Q: What does GGA-PBEsol give for Cd5MgSSe5 (space group R3)?
A: The bulk modulus is 52 GPa.

Task: estimate the HISS+SOC result for Pt<sub>2</sub>PdGa (space group P4/mmm, tetragonal).
Answer: V/N 15 Å3/atom

Q: What does GGA-PBEsol give for SrCa3Cd2O6 (space group C2)?
A: The static ε<sub>r</sub> is 19.

Task: estimate the GGA-PBEsol result for TiMnRhGe (space group F-43m, cubic) (+1.6% equibiaxial strain in (001), other strain components zero).
Answer: lowest optical phonon frequency at Γ (imaginary shown as negative) 198.6 cm-1

Task: estimate the r2SCAN+D3(BJ) result for GaTaO4 (space group F-43m).
Answer: static ε<sub>r</sub> 4

Q: What does GFN1-xTB (tight binding) give for ordered Sn<sub>0.2</sub>Ge<sub>0.4</sub>Si<sub>0.4</sub> (space group Imm2, orthorhombic)?
A: The V/N is 25 Å3/atom.

Task: estimate the r2SCAN+D3(BJ) result for vanadium disulfide (VS<sub>2</sub>) (space group P6<sub>3</sub>/mmc, hexagonal) (fixed NbS<sub>2</sub> cell).
Answer: largest local spin magnetic moment μ<sub>spin</sub> 1.156 μ_B

Task: estimate the rSCAN result for V<sub>4</sub>GaGeC<sub>2</sub> (space group P-6m2, hexagonal) (remark: doubtful: it includes the strain energy of another functional's geometry).
Answer: formation energy -0.6 eV/atom

Q: What does HISS give for Ti6NbAlC4 (space group P-6m2)?
A: The calculated band-gap energy is 0.0 eV.

Task: estimate the LDA result for LiScAlBiO<sub>6</sub> (space group R3, rhombohedral) (remark: doubtful: it includes the strain energy of another functional's geometry).
Answer: ΔE<sub>mix</sub> vs. R3 LiSc<sub>2</sub>BiO<sub>6</sub> and R3 LiAl<sub>2</sub>BiO<sub>6</sub> 17.96 meV per atom

Experimentally, PdSe2 (orthorhombic puckered pentagonal layered, Pbca) has a highest zone-centre phonon of 271.5 cm⁻¹ (300 K, Raman).
Task: estimate the r²SCAN result for 1T-palladium diselenide (space group P-3m1, trigonal) (remark: without LO-TO splitting).
Answer: highest Γ-point phonon frequency 231 cm-1

Q: What does OFR2 give for WFe<sub>2</sub>Ni (space group I4/mmm, tetragonal)?
A: The electronic density of states near the Fermi level (within about 0.2 eV) is 0.853 states/eV per atom, the average band velocity magnitude at E<sub>F</sub> is 3.313 10⁵ m/s, the spin polarisation near the Fermi level is -43.07 % and the largest local spin magnetic moment μ<sub>spin</sub> is 1.691 μ_B.